DFT results

formula & symmetry & case & functional & remark & work function [eV] & experiment \\
\hline
Hf$_{4}$ZrS$_{10}$ & - & arsenic at the sulfur position (AsS) (site 3 of 3) in a sheet, 5% As & hybrid DFT (HSE06) & doubtful: the cells may be in different spin or electronic states, so their differences needn't come from the stated change & 6.31 & - \\
FeCoB2 & Amm2 & (010) surface, 5.7 Å film & DFT-PBE & - & 4.73 & - \\
(110) δ-TiH$_{2}$ surface & - & 10.9 Å film & DFT-PBE & - & 3.19 & - \\
CuZr$_{2}$ & - & (001) thin film, about 11 Å thick & optB86b-vdW & - & 4.16 & - \\
(101) Ta$_{2}$Si surface & #140 & 9.8 Å film & DFT (r2SCAN) & - & 3.98 & - \\
PdAuSn8 & C222 & (010) surface, 11.5 Å film & DFT (r2SCAN) & - & 4.14 & - \\
W & Pm-3n & (001) surface, 8.2 Å film & DFT-PBE & - & 3.92 & W (Im-3m): work function = 4.52 eV ((001) face, thermionic) \\
HfSeTe & P3m1 & sheet, 4 layers & DFT (LDA) & doubtful & 5.12 & - \\
HfVO$_{4}$ & - & (010) thin film, about 13 Å thick ({110} on the underlying tetragonal axes), with Se for the outermost O & hybrid DFT (HSE06) & doubtful: this k-mesh is coarse for a metal & 5.76 & - \\
(10-10) Hf$_{2}$CO surface & #166 & 4.7 Å film & DFT-PBE & - & 3.87 & - \\
(11-20) ZrMoN$_{2}$ surface & #187 & 4.5 Å film & DFT-PBEsol & - & 3.55 & - \\
(100) MnFePdNi surface & #40 & 4.3 Å film & DFT-PBE & - & 4.51 & - \\
(001) rock-salt TaC surface & - & 8.9 Å film & DFT-PBE & - & 3.50 & work function = 4.3 eV ((001) face, experiment quoted from Aizawa) \\
bcc Fe & Im-3m & (111) surface, 8.9 Å film & DFT-PBEsol & - & 4.09 & work function = 4.81 eV (bcc, single crystal, (111) face, photoemission) \\
(100) Co$_{2}$NiSi$_{6}$ surface & #71 & 5.7 Å film & vdW-DF-cx & - & 4.81 & - \\
(111) L12 TiCo$_{3}$ surface & #221 & 4.1 Å film & DFT-PBE & doubtful & 4.18 & - \\
TiIrO4 & P21/c & (010) surface, 9.7 Å film & DFT-PBE & - & 6.20 & - \\
VSSe & #156 & nanosheet, 1 layer & PBE+D3(BJ) & doubtful & 4.87 & - \\
(001) B20 PtAl surface & - & 9.8 Å film & DFT-PBEsol & - & 4.58 & - \\
ZrC & - & (110) film, about 8 Å thick, with Hf for the outermost Zr & DFT-PBE & - & 3.69 & - \\
TiWSi4 & F222 & (110) surface, 6.1 Å film & vdW-DF2 & - & 4.26 & - \\
(010) TiSi surface & #65 & 12.5 Å film & DFT (r2SCAN) & - & 3.56 & - \\
(11-20) RuPdSi$_{4}$ surface & #166 & 4.0 Å film & AM05 & - & 4.66 & - \\
(001) AgCu$_{2}$Sn surface & #63 & 8.8 Å film & DFT-PBEsol & - & 4.58 & - \\
ZrSnTe$_{4}$ & - & neutral tellurium vacancy (VTe) (next to 2 Sn and 1 Zr) in a sheet, 36-atom cell & DFT-PBE & - & 5.11 & - \\
BiOBr & - & zinc at the bismuth position (ZnBi) in a sheet, 1 in 8 & DFT-PBEsol & doubtful & 7.23 & - \\
(001) B20 CoSi surface & #198 & 6.6 Å film & WC & - & 4.47 & CoSi (P213): work function = 4.87 eV (polycrystal) \\
ZrTiGe2Si2 & C2 & (100) surface, 6.6 Å film & DFT (LDA) & - & 4.35 & - \\
MnPSe3 & R-3 & sheet, 1 layer & rev-vdW-DF2 & not the ground state & 5.03 & - \\
(11-20) PtSeTe surface & #156 & 7.8 Å film & DFT-PBE & - & 4.98 & - \\
Bi3SbTe6 & - & Br substituting for Te (site 4 of 6) in a sheet, 1 in 12 & DFT-PBE & - & 4.24 & - \\
NiH & - & (001) film, about 11 Å thick & WC & - & 4.93 & - \\